SnSb2Te4, substitutional bismuth on the tin site in a sheet, biaxial ε∥ = +1%, doping level 1 in 4 | hybrid DFT (HSE06) | computed largest spacing between adjacent energy levels near the Fermi level: 0.650 eV | computed highest occupied to lowest unoccupied eigenvalue gap: 0.000 eV
Si3Se2O4 [C2] | r2SCAN+rVV10 | computed largest spacing between adjacent energy levels near the Fermi level: 2.968 eV | computed highest occupied to lowest unoccupied eigenvalue gap: 2.968 eV
calcite-type aluminum orthoborate | DFT (PBEsol) | computed largest spacing between adjacent energy levels near the Fermi level: 5.758 eV | computed highest occupied to lowest unoccupied eigenvalue gap: 5.758 eV
Ga2SeS, neutral vacancy on the gallium sublattice (next to 1 Ga and 3 Se) in a sheet, 36-site supercell | DFT (PBE) | computed largest spacing between adjacent energy levels near the Fermi level: 1.361 eV | computed highest occupied to lowest unoccupied eigenvalue gap: 0.128 eV
CdZn5S6 [P3m1], neutral Zn vacancy (site 3 of 5), 36-atom cell | PBE+D3 | computed largest spacing between adjacent energy levels near the Fermi level: 1.623 eV | computed highest occupied to lowest unoccupied eigenvalue gap: 0.000 eV
Mo4SeS3Te4, W substituting for Mo (next to 2 S, 1 Se and 3 Te) in a sheet, 1 in 16 | HSE06@PBE | computed largest spacing between adjacent energy levels near the Fermi level: 1.800 eV | computed highest occupied to lowest unoccupied eigenvalue gap: 1.800 eV
LuSc2N3 [C2/m], substitutional barium on the lutetium site, substituted fraction x = 1/5 | DFT (PBEsol) | computed largest spacing between adjacent energy levels near the Fermi level: 0.209 eV | computed highest occupied to lowest unoccupied eigenvalue gap: 0.000 eV
MoTe2 (molybdenum ditelluride), substitutional antimony on the tellurium site in a sheet, with 12.5% antimony | hybrid DFT (HSE06) (remark: doubtful) | computed largest spacing between adjacent energy levels near the Fermi level: 0.925 eV | total magnetization of the cell: 1 μ_B | largest single-site spin moment (m_max): 0.203 μ_B
Ga3AlSb4 [Pmm2], neutral vacancy on the gallium sublattice (site 2 of 2), 32-site supercell | DFT (PBE) | computed largest spacing between adjacent energy levels near the Fermi level: 0.226 eV | computed highest occupied to lowest unoccupied eigenvalue gap: 0.000 eV
CaMoO4 (calcium molybdate) [I41/a] | PBEsol0 | computed largest spacing between adjacent energy levels near the Fermi level: 5.599 eV | computed highest occupied to lowest unoccupied eigenvalue gap: 5.599 eV [observed: band gap 3.79 eV (tetragonal scheelite, powder, UV-vis diffuse reflectance)]
GaAl2BN4 [Fmm2], neutral gallium on the aluminum site (site 1 of 2), 32-site supercell | HSE06@PBE | computed largest spacing between adjacent energy levels near the Fermi level: 4.122 eV | computed highest occupied to lowest unoccupied eigenvalue gap: 4.122 eV
SnBiSbS4, 2D form | HSE06@PBE | computed largest spacing between adjacent energy levels near the Fermi level: 1.075 eV | computed highest occupied to lowest unoccupied eigenvalue gap: 1.075 eV
Pb2ZrTiO6 (PZT 50/50) [Imm2], neutral titanium on the zirconium site, 40-site supercell | HSEsol | computed largest spacing between adjacent energy levels near the Fermi level: 3.675 eV | computed highest occupied to lowest unoccupied eigenvalue gap: 3.675 eV
Cu2O [Pn-3m], neutral O vacancy, 48-atom cell | PBE+D3 | computed largest spacing between adjacent energy levels near the Fermi level: 0.751 eV | computed highest occupied to lowest unoccupied eigenvalue gap: 0.751 eV [observed: undoped Cu2O (cuprite, Pn-3m): band gap 2.2 eV]
body-centered tetragonal zinc oxide, neutral oxygen self-interstitial, 32-atom supercell at +3% (001) epitaxial strain | DFT (PBEsol) | computed largest spacing between adjacent energy levels near the Fermi level: 0.802 eV | computed highest occupied to lowest unoccupied eigenvalue gap: 0.802 eV [observed: undoped ZnO (wurtzite, P63mc): band gap 3.37 eV]
rocksalt lead telluride, neutral vacancy on the lead sublattice, 32-site supercell | DFT (PBE) | computed largest spacing between adjacent energy levels near the Fermi level: 0.545 eV | computed highest occupied to lowest unoccupied eigenvalue gap: 0.000 eV [observed: undoped PbTe (cubic, Fm-3m): band gap 0.31 eV (298 K)]
NaLuO2 [I41/amd], substitutional lithium on the sodium site, substituted fraction x = 1/8 | HSE06@PBE | computed largest spacing between adjacent energy levels near the Fermi level: 5.912 eV | computed highest occupied to lowest unoccupied eigenvalue gap: 5.912 eV
NaCl (sodium chloride), neutral vacancy on the chlorine sublattice, 54-site supercell | PBEsol+D3(BJ) | computed largest spacing between adjacent energy levels near the Fermi level: 3.885 eV | computed highest occupied to lowest unoccupied eigenvalue gap: 0.602 eV [observed: undoped NaCl (Fm-3m): band gap 8.7 eV (single crystal, direct)]
Na6PBi [P-6m2] | HSEsol | computed largest spacing between adjacent energy levels near the Fermi level: 0.333 eV | computed highest occupied to lowest unoccupied eigenvalue gap: 0.333 eV
In2AlN3 [P3m1] | HSEsol | computed largest spacing between adjacent energy levels near the Fermi level: 1.363 eV | computed highest occupied to lowest unoccupied eigenvalue gap: 1.363 eV
Ge3Si3N8 [Pm] | PBEsol+D3 | computed largest spacing between adjacent energy levels near the Fermi level: 3.210 eV | computed highest occupied to lowest unoccupied eigenvalue gap: 3.210 eV
Hg2Zn3S2Se3 [Cm], neutral vacancy on the selenium sublattice (next to 1 Hg and 3 Zn), 30-site supercell | DFT (PBE) | computed largest spacing between adjacent energy levels near the Fermi level: 0.301 eV | computed highest occupied to lowest unoccupied eigenvalue gap: 0.301 eV
MnZnO3 [R32] | DFT (PBEsol) | computed largest spacing between adjacent energy levels near the Fermi level: 1.187 eV | computed highest occupied to lowest unoccupied eigenvalue gap: 1.187 eV
TiSn3S8 [R-3m], substitutional niobium on the tin site, substituted fraction x = 1/12 | DFT (PBE) | computed largest spacing between adjacent energy levels near the Fermi level: 0.429 eV | computed highest occupied to lowest unoccupied eigenvalue gap: 0.000 eV
MgHgSe2 [R3m], substitutional phosphorus on the selenium site (next to 1 Hg and 3 Mg), substituted fraction x = 1/14 | DFT (PBEsol) | computed largest spacing between adjacent energy levels near the Fermi level: 0.295 eV | computed highest occupied to lowest unoccupied eigenvalue gap: 0.000 eV
Cd2HgSeTe2 [P3m1], substitutional bismuth on the selenium site, substituted fraction x = 1/4 | hybrid DFT (HSE06) (remark: doubtful: the moment doesn't fit the electron count, so bands are partly filled on this k-mesh) | computed largest spacing between adjacent energy levels near the Fermi level: 0.377 eV | computed highest occupied to lowest unoccupied eigenvalue gap: 0.000 eV | total magnetization of the cell: 0.503 μ_B | largest single-site spin moment (m_max): 0.140 μ_B
Mg3ZnO4 [Cmmm], neutral vacancy on the oxygen sublattice (next to 4 Mg and 2 Zn), 32-site supercell | HSE06@PBE | computed largest spacing between adjacent energy levels near the Fermi level: 3.278 eV | computed highest occupied to lowest unoccupied eigenvalue gap: 3.278 eV
GeSi5N8 [I-4], neutral vacancy on the silicon sublattice (site 2 of 2), 28-site supercell | DFT (r2SCAN) | computed largest spacing between adjacent energy levels near the Fermi level: 2.446 eV | computed highest occupied to lowest unoccupied eigenvalue gap: 0.486 eV
HfZr3O8 [Pmm2], neutral vacancy on the oxygen sublattice (site 5 of 6), 24-site supercell | HSE06@PBE | computed largest spacing between adjacent energy levels near the Fermi level: 3.403 eV | computed highest occupied to lowest unoccupied eigenvalue gap: 1.967 eV
SnSi5C6 [P3m1] | DFT (LDA) | computed largest spacing between adjacent energy levels near the Fermi level: 0.742 eV | computed highest occupied to lowest unoccupied eigenvalue gap: 0.742 eV
In7Te10 [R32] | AM05 | computed largest spacing between adjacent energy levels near the Fermi level: 0.882 eV | computed highest occupied to lowest unoccupied eigenvalue gap: 0.882 eV
rhombohedral germanium telluride, substitutional bromine on the tellurium site, biaxial ε∥ = +1.6% on (0001), doping level 1/16 | DFT (PBE) | computed largest spacing between adjacent energy levels near the Fermi level: 0.564 eV | computed highest occupied to lowest unoccupied eigenvalue gap: 0.000 eV [observed: undoped GeTe (distorted rock salt, R3m): band gap 0.6 eV]